Calculated properties

r2SCANh gives pyrochlore Lu₂Sn₂O₇ a calculated band gap of 4.38 eV.
DFT-HSE06 gives I4 K1 Nb1 O1 (space group C2) a calculated band gap of 1.74 eV.
DFT-r2SCAN gives Ca1 Ge4 O9 (space group C2) a calculated band gap of 3.89 eV.
DFT-HSE06 gives α-ZnMoO₄ a calculated band gap of 5.32 eV. As measured, it has an optical gap of 3.96 eV (roughly, as the cut-off of a 2 mm thickness, at an unstated temperature, by optical transmission, on a single crystal).